Simulation summary

When Ta₅N₆ (P6₃/mcm, #193) (biaxially strained by +3% in the (101̄0) plane) is calculated with GGA-PBEsol, the cell length c is 10.66 angstrom, the density ρ is 13.14 g/cm³, the average nearest-neighbor distance ⟨dNN⟩ is 2.152 angstrom, the shortest N–X distance (X in the first shell) is 2.134 angstrom, the largest N–ligand distance in the first coordination shell is 2.234 angstrom and the strain component in the direction normal to (101̄0) is -1.793 %. Measurements on unstrained Ta5N6 (hexagonal, P63/mcm) find a = 5.16, c = 10.27 Å (X-ray and neutron diffraction).
We ran r²SCAN on LiSc₂Ga₂ (P4/mbm, #127) (biaxially strained by +2.4% in the (100) plane) and found that its cell length c is 4.208 angstrom, its density ρ is 3.980 g/cm³, its average nearest-neighbor distance ⟨dNN⟩ is 2.722 angstrom, its shortest Sc–X distance (X in the first shell) is 2.852 angstrom, its largest Sc–ligand distance in the first coordination shell is 3.660 angstrom and its strain component in the direction normal to (100) is -2.280 %.
We ran GGA-PBEsol on hexagonal WO3 (P6/mmm) (-2% biaxial strain in the (10-10) plane) and found that its cell length c is 3.732 angstrom, its density ρ is 6.610 g/cm³, its average nearest-neighbor distance ⟨dNN⟩ is 1.882 angstrom, its shortest O–X distance (X in the first shell) is 1.866 angstrom, its largest O–ligand distance in the first coordination shell is 1.908 angstrom and its strain component in the direction normal to (101̄0) is 0.656 %. Measurements on unstrained WO3 (P21/c) find a density of 7.13 g/cm³. Measurements on unstrained WO3 (P6/mmm) find a = 7.298, c = 3.899 Å (powder, diffraction).
When beta-Mg3As2 (P-3m1) (-2% biaxial strain in the (10-10) plane) is calculated with GGA-PBEsol, the cell length c is 6.544 angstrom, the density ρ is 3.598 g/cm³, the average nearest-neighbor distance ⟨dNN⟩ is 2.643 angstrom, the shortest Mg–X distance (X in the first shell) is 2.597 angstrom, the largest Mg–ligand distance in the first coordination shell is 2.967 angstrom and the strain component in the direction normal to (101̄0) is 1.903 %. Experimentally, unstrained Mg3As2 (hexagonal high-temperature modification, P-3m1) has a = 4.26, c = 6.738 Å. Experimentally, unstrained Mg3As2 (phase not stated) has a density of 3.148 g/cm³ (298 K, cubic).
We ran GGA-PBE on rhombohedral BaTiO3 (R3m) (+1.6% biaxial strain in the (10-10) plane) and found that its cell length c is 7.212 angstrom, its density ρ is 5.605 g/cm³, its average nearest-neighbor distance ⟨dNN⟩ is 2.053 angstrom, its shortest O–X distance (X in the first shell) is 1.843 angstrom, its largest O–ligand distance in the first coordination shell is 1.930 angstrom and its strain component in the direction normal to (101̄0) is -1.097 %. Experiment gives unstrained BaTiO3 (R3m) a = 5.655, c = 6.955 Å (diffraction). Experiment gives unstrained BaTiO3 (phase not stated) a density of 6.017 g/cm³ (annealed commercial powder, X-ray diffraction).
We ran GGA-PBE on Y₂Sc₂InN₅ (R3m, #160) (biaxially strained by -3% in the (112̄0) plane) and found that its cell length c is 39.26 angstrom, its density ρ is 5.987 g/cm³, its average nearest-neighbor distance ⟨dNN⟩ is 2.271 angstrom, its shortest Sc–X distance (X in the first shell) is 2.217 angstrom, its largest Sc–ligand distance in the first coordination shell is 2.335 angstrom and its strain component in the direction normal to (112̄0) is 1.840 %.
We ran r²SCAN on Na3V6N11 (P4bm) (-2% uniaxial strain along [100]) and found that its cell length c is 5.121 angstrom, its density ρ is 3.183 g/cm³, its average nearest-neighbor distance ⟨dNN⟩ is 1.898 angstrom, its shortest N–X distance (X in the first shell) is 1.754 angstrom, its largest N–ligand distance in the first coordination shell is 1.864 angstrom and its mean lateral strain ε_lat is 0.642 %.
We ran LDA on RuFe₃C₄ (R3, #146) (biaxially strained by -1.5% in the (112̄0) plane) and found that its cell length c is 6.873 angstrom, its density ρ is 7.852 g/cm³, its average nearest-neighbor distance ⟨dNN⟩ is 1.871 angstrom, its shortest Ru–X distance (X in the first shell) is 1.948 angstrom, its largest Ru–ligand distance in the first coordination shell is 2.020 angstrom and its strain component in the direction normal to (112̄0) is 0.519 %.
We ran r²SCAN on Mo₃Si₅C₈ (P3m1, #156) (biaxially strained by +2% in the (101̄0) plane) and found that its cell length c is 22.17 angstrom, its density ρ is 4.686 g/cm³, its average nearest-neighbor distance ⟨dNN⟩ is 1.924 angstrom, its shortest C–X distance (X in the first shell) is 1.870 angstrom, its largest C–ligand distance in the first coordination shell is 2.167 angstrom and its strain component in the direction normal to (101̄0) is -1.371 %.
When n = 3 Ruddlesden–Popper Sr₄Ti₃O₁₀ (uniaxially strained by +0.8% along [100]) is calculated with GGA-PBEsol, the cell length c is 27.97 angstrom, the density ρ is 5.091 g/cm³, the average nearest-neighbor distance ⟨dNN⟩ is 2.100 angstrom, the shortest O–X distance (X in the first shell) is 1.939 angstrom, the largest O–ligand distance in the first coordination shell is 1.980 angstrom and the mean lateral strain ε_lat is -0.181 %. When unstrained Sr4Ti3O10 (Ruddlesden-Popper, I4/mmm) is measured, a = 3.9, c = 28.1 Å.
We ran GGA-PBEsol on CuS (P4₂/mmc, #131) (uniaxially strained by -1.6% along [100]) and found that its cell length c is 5.963 angstrom, its density ρ is 4.613 g/cm³, its average nearest-neighbor distance ⟨dNN⟩ is 2.257 angstrom, its shortest S–X distance (X in the first shell) is 2.254 angstrom and its largest S–ligand distance in the first coordination shell is 2.267 angstrom. Experimentally, unstrained CuS (covellite, P63/mmc) has a density of 4.6 g/cm³.
We ran r²SCAN on MoB (I4₁/amd, #141) (biaxially strained by +1% in the (100) plane) and found that its cell length c is 17.15 angstrom, its density ρ is 8.472 g/cm³, its average nearest-neighbor distance ⟨dNN⟩ is 2.097 angstrom, its shortest B–X distance (X in the first shell) is 1.862 angstrom, its largest B–ligand distance in the first coordination shell is 1.884 angstrom and its strain component in the direction normal to (100) is -0.635 %. When unstrained MoB (α, I41/amd) is measured, the density is 8.65 g/cm³. When unstrained MoB (α, MoB type, I41/amd) is measured, a = 3.11, c = 16.97 Å.
We ran GGA-PBEsol on YbC₆ (P6₃/mmc, #194) (remark: doubtful) and found that its cell length c is 8.722 angstrom. In experiments on YbC6 (P63/mmc), a = 4.32, c = 9.14 Å (stage-1 graphite intercalation compound, A-alpha-A-beta stacking).
When Na₃AsS₄ (P4̄2₁c, #114) (biaxially strained by +2.4% in the (100) plane) is calculated with GGA-PBE, the cell length c is 7.382 angstrom, the density ρ is 2.404 g/cm³, the average nearest-neighbor distance ⟨dNN⟩ is 2.475 angstrom, the shortest As–X distance (X in the first shell) is 2.205 angstrom, the largest As–ligand distance in the first coordination shell is 2.206 angstrom and the strain component in the direction normal to (100) is -1.262 %. In the lab, unstrained Na3AsS4 (P-421c) shows a = 7.041, c = 7.142 Å (298 K, powder XRD).
We ran GGA-PBE on Co₃NiSi₄ (R3, #146) (uniaxially strained by -3% along [11̄00]) and found that its cell length c is 7.793 angstrom, its density ρ is 6.657 g/cm³, its average nearest-neighbor distance ⟨dNN⟩ is 2.305 angstrom, its shortest Si–X distance (X in the first shell) is 2.271 angstrom, its largest Si–ligand distance in the first coordination shell is 2.805 angstrom and its mean lateral strain ε_lat is 0.881 %.
When PbZnS₂ (P3m1, #156) is calculated with r²SCAN (remark: doubtful), the cell length c is 7.964 angstrom.
When CdSnO₂ (P4mm, #99) is calculated with PBE+D3(BJ), the cell length c is 4.326 angstrom, the density ρ is 6.415 g/cm³ and the average nearest-neighbor distance ⟨dNN⟩ is 2.221 angstrom.
We ran GGA-PBEsol on ZnTlGaO₄ (R3m, #160) (biaxially strained by +1.5% in the (101̄0) plane) and found that its cell length c is 26.37 angstrom, its density ρ is 7.705 g/cm³, its average nearest-neighbor distance ⟨dNN⟩ is 2.007 angstrom, its shortest Ga–X distance (X in the first shell) is 1.941 angstrom, its largest Ga–ligand distance in the first coordination shell is 1.978 angstrom and its strain component in the direction normal to (101̄0) is -1.743 %.
We ran GGA-PBEsol on CdMnSeTe (R3m, #160) (treated as non-magnetic) (remark: doubtful) and found that its cell length c is 21.08 angstrom.
We ran GGA-PBE on EuFe2PAs (I4mm) (-2.4% uniaxial strain along [100]) and found that its cell length c is 10.92 angstrom, its density ρ is 7.631 g/cm³, its average nearest-neighbor distance ⟨dNN⟩ is 2.394 angstrom, its shortest Eu–X distance (X in the first shell) is 3.131 angstrom, its largest Eu–ligand distance in the first coordination shell is 3.898 angstrom and its mean lateral strain ε_lat is 1.135 %.
When NaMoO₂ (R3̄m, #166) (biaxially strained by -0.75% in the (112̄0) plane) is calculated with GGA-PBEsol, the cell length c is 17.58 angstrom, the density ρ is 6.220 g/cm³, the average nearest-neighbor distance ⟨dNN⟩ is 2.148 angstrom, the shortest O–X distance (X in the first shell) is 2.111 angstrom, the largest O–ligand distance in the first coordination shell is 2.273 angstrom and the strain component in the direction normal to (112̄0) is 0.455 %. In the lab, unstrained NaMoO2 (α-NaFeO2 type, R-3m) shows a = 2.92, c = 17.12 Å.
When SiO₂ (P6₄22, #181) (uniaxially strained by -1% along [112̄0]) is calculated with r²SCAN, the cell length c is 5.573 angstrom, the density ρ is 2.442 g/cm³, the average nearest-neighbor distance ⟨dNN⟩ is 1.607 angstrom, the shortest Si–X distance (X in the first shell) is 1.606 angstrom, the largest Si–ligand distance in the first coordination shell is 1.608 angstrom and the mean lateral strain ε_lat is 0.323 %. Measurements on unstrained SiO2 (high quartz, P6222) find a = 4.999, c = 5.457 Å. Measurements on unstrained SiO2 (β-quartz, P6222) find a density of 2533 kg/m³ (high-temperature phase).
When HfZr₂TiO₈ (I4̄, #82) (uniaxially strained by -2% along [110]) is calculated with GGA-PBEsol, the cell length c is 10.37 angstrom, the density ρ is 6.845 g/cm³, the average nearest-neighbor distance ⟨dNN⟩ is 1.972 angstrom, the shortest Hf–X distance (X in the first shell) is 2.027 angstrom, the largest Hf–ligand distance in the first coordination shell is 2.057 angstrom and the mean lateral strain ε_lat is 1.001 %.
When ZrTi3Se8 (P-4m2) (-1% biaxial strain in the (100) plane) is calculated with GGA-PBEsol, the cell length c is 10.20 angstrom, the density ρ is 5.446 g/cm³, the average nearest-neighbor distance ⟨dNN⟩ is 2.516 angstrom, the shortest Ti–X distance (X in the first shell) is 2.496 angstrom, the largest Ti–ligand distance in the first coordination shell is 2.561 angstrom and the strain component in the direction normal to (100) is 0.215 %.